Q: What does SevenNet-l3i5 (machine-learned potential) give for Au2AgSn (space group P-6m2) (+0.8% biaxial strain in the (0001) plane)?
A: The average volume per atom is 22.8 A^3/atom.

Task: estimate the PET-OMAD-S (machine-learned potential) result for Ga<sub>6</sub>P<sub>5</sub>As (space group P3m1, #156) ((0001)-plane biaxial strain: -1%).
Answer: average volume per atom 20.2 A^3/atom

Task: estimate the MACE-MPA-0 (machine-learned potential) result for Hf3Nb2S10 (space group I4/mmm).
Answer: average volume per atom 19.6 A^3/atom

Q: What does MACE-MPA-0 (machine-learned potential) give for LiNbO<sub>3</sub> (lithium niobate) (space group C2/c, #15)?
A: The average volume per atom is 12.6 A^3/atom.
When LiNbO3 (R3c) is measured, the volume is 10.55 Å³/atom (diffraction).